First-principles data

crystal, symmetry, case, experiment, method, result
VReS4, P-6m2, on the lattice of WReS4, -, PBE+D3(BJ), density of states within about 0.2 eV of the Fermi level 0.887 states/eV per atom; spin polarisation near the Fermi level 3.56 %; largest spin moment on one atom 0.282 μB
WV7N8 (tungsten vanadium nitride), P-3m1, -, -, PET-OMat-S (machine-learned potential), lowest optical phonon at the zone centre (negative if imaginary) 55.20 cm⁻¹
W, -, -, "C44 = 151.4 GPa (bcc, single crystal, 298 K), Poisson's ratio = 0.28 (wire), longitudinal speed of sound = 5221 m/s (293 K, annealed), transverse speed of sound = 2.89 km/s (polycrystal, 295 K), Debye temperature = 310 K (3-layer polytype, calorimetric, Debye curve fitted where Cm = half of 3R)", revPBE, elastic constant C44 141.4 GPa; Poisson's ratio (Hill average) 0.289; longitudinal speed of sound in a polycrystal 5.130 km/s; transverse speed of sound in a polycrystal 2.796 km/s; elastic Debye temperature 366.1 K
ferroelectric NNaO2, -, [010] axis strained uniaxially by -0.8%, "unstrained NNaO2 (Imm2): optical gap = 3.22 eV (77 K, optical absorption onset)", HSE06@PBE, calculated smallest direct gap 4.619 eV